First-principles data

1. HfTiSe$_{4}$, two-dimensional (2D) nanosheet: GW (G₀W₀@r2SCAN) calculated band gap 1.00 eV
2. TaW$_{2}$ [I4/mmm], Ti-on-W substitution, 1-in-18 replacement: r2SCAN+SOC density of states within about 0.4 eV of the Fermi level 0.571 states/eV per atom
3. Ga5AlN6 [C222]: HSE06 calculated widest gap near the Fermi level 3.418 eV, calculated gap between filled and empty levels 3.418 eV
4. manganese carbonate [P2/c]: PBEsol (remark: not the ground state) largest spin moment on one atom 4.306 μB; vs experiment: MnCO3 (calcite, R-3c): ordered moment = 5 μB (for Mn)
5. MgW$_{4}$Ir$_{5}$ [P4/mmm]: rev-vdW-DF2 density of states within about 0.2 eV of the Fermi level 0.471 states/eV per atom
6. Ge$_{8}$SSe$_{6}$Te [P1], neutral interstitial Te, 32-atom supercell, referenced to the pure elements: PBEsol (remark: doubtful) formation energy 2.48 eV
7. Hf$_{2}$Pt$_{3}$ [I4/mmm], (0 0 1)-oriented surface, 14.6 Å thick layer: r²SCAN surface energy 2.19 J/m²
8. Co2Sb3 [R-3c], (10-11) surface, 7.9 Å film: r2SCAN+rVV10 density of states within about 0.2 eV of the Fermi level 0.857 states/eV per atom
9. BiSb$_{5}$Se$_{6}$Te$_{3}$ [P1], neutral Sb-on-Te antisite (next to 2 Bi and 4 Sb), 30-atom supercell, referenced to the pure elements: rev-vdW-DF2 (remark: doubtful: it includes the strain energy of another functional's geometry) formation energy 1.01 eV
10. Ti$_{10}$Ga$_{6}$N [P$\bar{3}$1m]: WC (remark: doubtful: it includes the strain energy of another functional's geometry) formation energy -0.67 eV per atom
11. HfWSi$_{2}$C$_{4}$ [P3m1], Al-on-Si substitution (site 1 of 2), 1-in-8 replacement: r2SCAN+SOC substitution energy 0.34 eV
12. AgNiPtO$_{4}$ [Imma], neutral O vacancy defect (next to 1 Ag, 1 Ni and 2 Pt), cell size N$_{atoms}$ = 28: r²SCAN density of states within about 0.4 eV of the Fermi level 0.237 states/eV per atom, spin polarisation near the Fermi level 57.19 %, net spin moment of the cell 4 μB, largest spin moment on one atom 1.159 μB
13. LaScO3 [P-6m2]: MACE-MPA-0 (machine-learned potential) volume 18.9 Å³ per atom; vs experiment: LaScO3 (Pnma): volume = 13.31 Å³/atom (diffraction)
14. Ti$_{6}$Ga$_{2}$C [P$\bar{6}$2m], Ta-on-Ti substitution (14-fold site), 1-in-18 replacement: HSE06 density of states within about 0.4 eV of the Fermi level 0.442 states/eV per atom
15. TlSbO$_{3}$ [R$\bar{3}$], neutral Tl vacancy defect, 30-atom supercell, referenced to the pure elements: r²SCAN formation energy 3.13 eV
16. Li3RhH4 [Cmcm], Ir substituting for Rh, 1 in 8: B3LYP calculated widest gap near the Fermi level 1.492 eV, calculated gap between filled and empty levels 1.492 eV
17. TaVO$_{5}$ [Pnma], Ru-on-Ta substitution, 1-in-4 replacement: r²SCAN net spin moment of the cell 3.003 μB, largest spin moment on one atom 1.868 μB
18. Cs$_{2}$CdTe$_{2}$ [Ibam]: PBEsol volume 44.1 Å³ per atom
19. Ti$_{4}$Pt$_{4}$Ge$_{3}$Si [R3m], neutral Pt vacancy defect (site 3 of 4), cell size N$_{atoms}$ = 36: r²SCAN mean outward shift of the defect site's first shell of neighbours -0.140 Å, largest shift of a host atom 0.356 Å
20. Rb$_{5}$AuO$_{2}$Te [P4/mmm]: MACE-MPA-0 (machine-learned potential) volume 34.5 Å³ per atom
21. TiCuGeSi [P4/nmm]: PET-OMat-S (machine-learned potential) volume 14.4 Å³ per atom
22. Sc3AgIn2 [P-3m1], (10-10) surface, 12.8 Å film: HSEsol (remark: doubtful: it includes the strain energy of another functional's geometry) surface energy 1.32 J/m²
23. Ti$_{4}$FeRh [P4/mmm]: r2SCAN+rVV10 calculated band gap 0.00 eV
24. Ba$_{2}$Sr$_{3}$InGa$_{5}$ [P$\bar{6}$m2], Zn-on-Ga substitution (3-fold site), 1-in-20 replacement: PBEsol substitution energy 0.51 eV
25. HfPd14Al [P4/mmm], neutral Pd vacancy (site 3 of 5), 32-atom cell: PBEsol density of states within about 0.4 eV of the Fermi level 0.994 states/eV per atom
26. Mg$_{3}$Y$_{3}$PtSi$_{2}$ [P$\bar{6}$2m], neutral interstitial Si, cell size N$_{atoms}$ = 27: r²SCAN density of states within about 0.4 eV of the Fermi level 0.348 states/eV per atom
27. Sc$_{2}$MnRh$_{3}$ [P$\bar{3}$m1], (11$\bar{2}$0)-oriented surface, 8.8 Å thick layer: r²SCAN surface energy 1.92 J/m²
28. Ir$_{3}$InB [Pm$\bar{3}$m]: r2SCAN+rVV10 density of states within about 0.4 eV of the Fermi level 0.381 states/eV per atom
29. NiAuSn$_{2}$ [Pmmn], (0 0 1)-oriented surface, 9.0 Å thick layer: r²SCAN density of states within about 0.2 eV of the Fermi level 0.582 states/eV per atom
30. Sc2Ir6B [Fm-3m], (111) surface, 4.6 Å film: r²SCAN density of states within about 0.2 eV of the Fermi level 0.647 states/eV per atom
31. Hf$_{3}$Co$_{2}$NiSi$_{3}$ [P3m1], neutral interstitial Si, cell size N$_{atoms}$ = 36: r²SCAN largest shift of a host atom 3.199 Å
32. Na$_{2}$YScSe$_{4}$ [P2/m]: PBEsol shear modulus (Hill average) 27.87 GPa, Young's modulus (Hill average) 68.96 GPa, Poisson's ratio (Hill average) 0.237